{"formula": "Sb4Se3Te3", "sg": "Cm, monoclinic", "case": "2D form, 1 monolayer", "xc": "HSE06@PBE", "remark": "doubtful", "ionization energy [eV]": 5.31}
{"formula": "LiYS2", "sg": "R-3m, rhombohedral", "experimental value": "a = 3.898, c = 18.56 Å", "xc": "DFT-PBEsol", "a-axis length [angstrom]": 3.862, "unit-cell parameter c [angstrom]": 18.21}